Simulation summary

Compound; Space group; Case; Functional; Remark; Result; measured
cubic AlO (aluminium(II) oxide); F4̄3m; -; PBE; -; near-Fermi-level density of states (DOS, window half-width ≈ 0.4 eV) 0.370 states/eV per atom; -
rock-salt zirconium(III) nitride; -; -; r2SCAN; -; "near-Fermi-level density of states (DOS, window half-width ≈ 0.2 eV) 0.327 states/eV per atom; Fermi velocity averaged over the Fermi surface 10.38 10⁵ m/s; VRH shear modulus G 157.0 GPa; Young's modulus (Voigt–Reuss–Hill average) 393.2 GPa; elastic stiffness coefficient c11 559.4 GPa; elastic stiffness coefficient c12 116.7 GPa"; shear modulus 153 GPa (rock salt, average shear modulus), Young's modulus 500 GPa (cubic), C11 471 GPa (rock salt), C12 88 GPa (rock salt)
MgZnO2; R3m; -2.25% biaxial strain in the (10-10) plane; PBEsol; -; "unit-cell edge length c 15.36 Å; mass density 4.357 g cm⁻³; mean nearest-neighbour distance 1.955 Å; minimum first-shell distance around Mg 1.952 Å; longest Mg–X distance (X = first-shell neighbor) 1.958 Å; strain perpendicular to the (101̄0) plane 2.359 %"; -
Ti4GeC3; P-43m; -; revTPSS; doubtful: it includes the strain energy of another functional's geometry; E_f 0.0 eV per atom; -
trigonal Cu₂AuI₃; P3m1; -2.4% strain applied along the [112̄0] axis; PBEsol; -; "unit-cell parameter a 4.301 Å; unit-cell edge length c 21.68 Å; mass density 6.867 g cm⁻³; mean nearest-neighbour distance 2.600 Å; minimum first-shell distance around I 2.571 Å; longest I–X distance (X = first-shell neighbor) 2.795 Å"; -
Li3PS4; I-42m; +2% uniaxial strain along [110]; r2SCAN; doubtful; conduction-band effective mass 1.20 m0; -
Sr2TiTaO6; P4/mmm; -1.5% uniaxial strain along [100]; MACE-MPA-0 (machine-learned potential); -; volume per atom 13 Å³ per atom; -
ZrS2; -; sheet, on the lattice of SnS2; HSE06@PBE; -; computed bandgap energy 2.2 eV; -
cubic LaAlO3; Pm-3m; -; WC; -; volume per atom 11 Å³ per atom; volume 11.08 Å³/atom (diffraction)
orthorhombic GaIn₂PAs₂; Imm2; -; r2SCAN; without LO-TO splitting; top zone-centre optical mode 323 cm⁻¹; -
tetragonal BaSrTi₂O₆ (BST 50/50); P4/mmm; at 12 gigapascals; PBE; -; "unit-cell parameter a 3.905 Å; unit-cell edge length c 7.804 Å; mass density 5.812 g cm⁻³; mean nearest-neighbour distance 2.102 Å; minimum first-shell distance around Sr 2.713 Å; longest Sr–X distance (X = first-shell neighbor) 2.762 Å"; -
monoclinic Ta₂ScYO₈; P2; +0.75% strain applied along the [100] axis; LDA; doubtful; harmonic mean of the directional hole effective masses 1.911 m0; -
hexagonal VMo₂WSe₈; P6̄m2; ε_biax = +1.5% in the (0001) plane, all other strains zero; r²SCAN+rVV10; -; "near-Fermi-level density of states (DOS, window half-width ≈ 0.4 eV) 0.120 states/eV per atom; spin polarization near the Fermi level -13.49 %; highest spin moment of any atom 1.113 μ_B"; -
Ga6NP5; C222; -; PBE; -; volume per atom 19 Å³ per atom; -
hexagonal CoPdSi; P6̄2m; -; PBEsol; -; volume per atom 12 Å³ per atom; -
orthorhombic PbMg₃F₈; Cmmm; -; PBE+D3; doubtful; harmonic mean of the directional hole effective masses 1.768 m0; -
cubic Sn₂Ga; Fm3̄m; -; PBE; -; E_f 0.1 eV per atom; -
SnGeS₂Se₂; -; nanosheet, uniaxially strained by +2% along a shortest lattice vector, transverse dimensions unchanged; WC; -; "E_strained − E_unstrained 3.037 meV per atom; in-plane uniaxial stress (+ tensile, − compressive) 1.356 N/m"; -
L10 FeNi; P4/mmm; -; LDA; -; E_f 0.0 eV per atom; -
tetragonal SnPbCs₂I₆; P4/mmm; -; PET-MAD-S 1.6 (machine-learned potential); -; B0 16 GPa; -
Na2InScO4; P-3m1; -; MACE-MPA-0 (machine-learned potential); -; E_f -2.1 eV per atom; -
trigonal SnW₃S₅Se₃; P3m1; -; GFN1-xTB (tight binding); doubtful: it relaxed to a cell whose proportions differ from the given one's by over 8%; volume per atom 18 Å³ per atom; -
rutile (titanium(IV) oxide); -; at 3 gigapascals; GW (G₀W₀@PBE); -; computed bandgap energy 3.1 eV; TiO2 (rutile, P42/mnm) at ambient pressure: band gap 3.0 eV (direct)
orthorhombic Mo₃WN₄; Fdd2; -; PBE; -; E_f -0.3 eV per atom; -
monoclinic disilver carbonate; -; -; r2SCAN; -; computed bandgap energy 0.8 eV; band gap 2.5 eV (monoclinic)
tetragonal AlCo₂Ti; P4/mmm; under biaxial strain of +2% in the (110) plane; PBE; -; "near-Fermi-level density of states (DOS, window half-width ≈ 0.2 eV) 0.550 states/eV per atom; Fermi velocity averaged over the Fermi surface 2.934 10⁵ m/s; spin polarization near the Fermi level 52.16 %; highest spin moment of any atom 0.584 μ_B; E_strained − E_unstrained 8.672 meV per atom; average in-plane normal stress (+ tensile, − compressive) 5.691 GPa"; unstrained AlCo2Ti (Fm-3m): ordered moment 0.35 μB (for Co)
InLiO; P4/mmm; +1.5% biaxial strain in the (001) plane, other dimensions held; r2SCAN; -; min. optical phonon freq. at Γ (imag. as negative) 80.37 cm⁻¹; -
orthorhombic HgMg₃STe₃; Pmm2; -0.5% strain applied along the [100] axis; PBE0+D3(BJ)-ATM; -; computed bandgap energy 2.6 eV; -
monoclinic Ga₃In₂As₅; C2; -; SevenNet-l3i5 (machine-learned potential); -; "VRH shear modulus G 26.76 GPa; Young's modulus (Voigt–Reuss–Hill average) 68.81 GPa; νH 0.286; empirical-model Hv 4.041 GPa; polycrystalline longitudinal elastic wave velocity vl 4.147 km/s; polycrystalline transverse sound velocity 2.272 km/s"; -
tetragonal HfZrO₄ (hafnium zirconate); P4̄m2; -3% strain applied along the [001] axis; PW91; -; volume per atom 11 Å³ per atom; -
Ru2PtNiAl4; P4/mmm; -; revTPSS; doubtful: it includes the strain energy of another functional's geometry; E_f -0.8 eV per atom; -
tetragonal AlVO₄ (aluminium orthovanadate); I4̄m2; under biaxial strain of +1% in the (100) plane; PBE; -; "unit-cell edge length c 9.242 Å; mass density 3.716 g cm⁻³; mean nearest-neighbour distance 1.882 Å; minimum first-shell distance around V 1.869 Å; longest V–X distance (X = first-shell neighbor) 1.901 Å; strain perpendicular to the (100) plane -0.630 %"; -